crystal  symmetry  theory  result  experimental value
La3SiTe2  Immm, No. 71  r2SCAN+rVV10  avg. Bader vol. (La) 24.4 Å3; avg. Bader vol. (Si) 38.6 Å3; avg. Bader vol. (Te) 42.3 Å3  -
Pd3Cu  P63/mmc, No. 194  r2SCAN meta-GGA  ΔE_f -0.04 eV atom⁻¹  -
SrY2O4  Cmcm, No. 63  r2SCAN meta-GGA  bulk-to-shear modulus ratio 2.03; longitudinal wave speed c_L 6.36 km s⁻¹; transverse sound velocity 3.47 km s⁻¹; average elastic wave velocity v_m 3.87 km s⁻¹; T_D 468 K; κ_min 1.2 W/m·K  SrY2O4 (Pnma): longitudinal speed of sound = 6.175 km/s (polycrystal, 99% dense, ultrasonic pulse-echo), transverse speed of sound = 3.479 km/s (polycrystal, 99% dense, ultrasonic pulse-echo), Debye temperature = 471 K (ceramic, from elastic constants, 98.8% dense, sound velocity)
Cu2NiO4  I41/a, No. 88  r2SCAN+U  electric field gradient V_zz at Cu -7.88 ×10²¹ V/m²; Cu quadrupolar asymmetry parameter η_Q 0.28; absolute value of eQV_zz/h at the copper nucleus 41.9 MHz; highest pure quadrupole resonance frequency of copper 21.2 MHz; electric field gradient V_zz at Ni 10.2 ×10²¹ V/m²; Ni quadrupolar asymmetry parameter η_Q 0.00  -
CaPdSn4  Cmmm  r2SCAN meta-GGA  electronic density of states N(E_F) with SO coupling 0.38 per eV per atom  -
Mg2NbIn4  I4/mmm, No. 139  r2SCAN meta-GGA  first-neighbor distance r(Mg–In) 3.02 angstrom; first-neighbor distance r(Nb–In) 3.02 angstrom  -
Ag5In6  C2/m  r2SCAN meta-GGA  cell volume per atom 21.7 Å³/atom  -
Tl2Tb2HfSe6  C2/m, No. 12  r2SCAN+rVV10  ΔE_f -1.57 eV atom⁻¹  -
Ga2TeSeS  Cc  r2SCAN+rVV10  ΔE_f -0.61 eV atom⁻¹  -
CsTlGeBr4  I4mm, No. 107  r2SCAN+rVV10 shifted to the HSE06 gap  ordinary refractive index at 589 nm 2.54; refractive index for 589 nm light polarised parallel to the c-axis 2.25  -
Fr3AgF4  Immm  r2SCAN + SOC  valence-band spin splitting 0.00 meV; valence-band linear Rashba/Dresselhaus spin-splitting coefficient 0.00 eV Å; magnitude of the conduction-band spin splitting 0.00 meV; linear spin-splitting coefficient of the conduction band 0.00 eV Å  -
LaPd2Sn2  I4/mmm, No. 139  r2SCAN meta-GGA  occupation n_5d per La atom 2.0; centroid of the occupied La 5d PDOS (E_F = 0) -1.97 eV; occupation n_4f per La atom 0.1; centroid of the occupied La 4f PDOS (E_F = 0) -1.74 eV; occupation n_4d per Pd atom 9.3; centroid of the occupied Pd 4d PDOS (E_F = 0) -3.13 eV  -
V(PO4)(OH)  P-1, No. 2  r2SCAN+U  density of states effective mass for electrons 3.5 m_e; effective density of states at the conduction band edge at 300 K 1.6e+20 cm^-3; energy of the next same-spin conduction band above the lowest conduction band 0.06 eV; spin splitting between the conduction band edges 0.82 eV; hole effective mass 4.4 m_e; hole DOS mass m_dh 3.3 m_e  -
Rh3Ir  I4/mmm, No. 139  r2SCAN meta-GGA  ε_2^inter(0.5 eV) 147; ε_2^inter(0.75 eV) 71; ε_2^inter(1 eV) 55; ε_2^inter(1.25 eV) 50; ε_2^inter(1.5 eV) 48; ε_2^inter(2 eV) 35  -
Rb3Y2ZrS6  C2/m  r2SCAN+rVV10  Y 4d partial density of states at the Fermi level per eV per Y atom 0.68; Zr 4d partial density of states at the Fermi level per eV per Zr atom 2.13; S 3p partial density of states at the Fermi level per eV per S atom 0.087  -
CuAg3  C2/m, No. 12  r2SCAN meta-GGA  ε_2^inter(3 eV) 3.4; ε_2^inter(5 eV) 3.9  -
K4PH  C2/c  HSE06 hybrid DFT  calculated direct gap E_g^dir 1.29 eV; calculated band gap in the presence of spin-orbit coupling 1.19 eV  -
Ca4AgGa  C2/c, No. 15  r2SCAN meta-GGA  ε_2^inter(0.5 eV) 72; ε_2^inter(0.75 eV) 47; ε_2^inter(1 eV) 32; ε_2^inter(1.25 eV) 23; ε_2^inter(1.5 eV) 17; ε_2^inter(2 eV) 9.2  -
Hf4ZnInC2  P-6m2, No. 187  r2SCAN meta-GGA  occupation n_5p per In atom 2.3; centroid of the occupied In 5p PDOS (E_F = 0) -2.59 eV; occupation n_2p per C atom 3.3; centroid of the occupied C 2p PDOS (E_F = 0) -3.50 eV  -
La4SnBiSe2  P2/m, No. 10  r2SCAN+rVV10  reflectivity for light of wavelength 450 nm 33 %; reflectivity for light of wavelength 550 nm 34 %; reflectivity for light of wavelength 633 nm 33 %; reflectivity for light of wavelength 650 nm 33 %  -
Ru2InP  Pmmn  r2SCAN meta-GGA  ε_2^inter(3 eV) 17; ε_2^inter(5 eV) 11  -
NaMnCl3  R-3, No. 148  HSE06 hybrid DFT  calculated energy band gap 5.37 eV  -
Ge3(PO4)F3  P1, No. 1  r2SCAN meta-GGA  hole effective mass at 17° from the b axis 1.6 m_e; effective mass of holes at 10° to the bc-plane normal 2.5 m_e; effective mass of holes at 35° to the ab-plane normal 4.9 m_e  -
VFeBeAl  F-43m, No. 216  r2SCAN shifted to the HSE06 gap  refractive index n (λ → ∞) 6.12; ion-clamped dielectric constant 37.5; RI at 589 nm 3.81; photon energy hν at the 1 per micron onset of direct absorption 1.00 eV; calculated absorption onset relative to the band gap 0.27 eV; photon energy hν at the 10 per micron onset of direct absorption 1.04 eV  -
Y3Mg2Cu3  P63/mcm, No. 193  r2SCAN meta-GGA  cell volume per atom 21.3 Å³/atom  -
CrV2Se6  C2/m, No. 12  HSE06 hybrid DFT  calculated energy band gap 0.00 eV  -
DyNi10Si2  P4/nmm  r2SCAN meta-GGA  ΔE_f -0.42 eV atom⁻¹  -
NiRu2Ir3  C2/m, No. 12  r2SCAN meta-GGA  ε_2^inter(0.5 eV) 186; ε_2^inter(0.75 eV) 146; ε_2^inter(1 eV) 118; ε_2^inter(1.25 eV) 80; ε_2^inter(1.5 eV) 60; ε_2^inter(2 eV) 39  -
La3Zn3Ga2  Cmcm, No. 63  r2SCAN meta-GGA  reflectivity for light of wavelength 450 nm 58 %; reflectivity for light of wavelength 550 nm 59 %; reflectivity for light of wavelength 633 nm 57 %; reflectivity for light of wavelength 650 nm 57 %  -
SrCu3Mn4O12  Im-3, No. 204  HSE06 hybrid DFT  largest absolute integrated magnetization in any Mn atomic sphere 2.63 μB; largest absolute integrated magnetization in any Cu atomic sphere 0.72 μB  -
Ta5Fe  C2/m, No. 12  r2SCAN meta-GGA  first-neighbor distance r(Ta–Fe) 2.73 angstrom; smallest tantalum–tantalum separation d_min 2.78 angstrom  -
Hf2NbFe  P4/mmm, No. 123  r2SCAN meta-GGA  electric field gradient V_zz at Hf 2.36 ×10²¹ V/m²; Hf quadrupolar asymmetry parameter η_Q 0.00; absolute value of eQV_zz/h at the hafnium nucleus 192 MHz; highest pure quadrupole resonance frequency of hafnium 41.2 MHz; electric field gradient V_zz at Nb -0.15 ×10²¹ V/m²; Nb quadrupolar asymmetry parameter η_Q 0.00  -